Ba3Yb4O9 (R3): calculated and measured properties

Volume: calculated: DFT (r2SCAN) 16.31 Å³/atom | expt.: 16.37 Å³/atom (diffraction)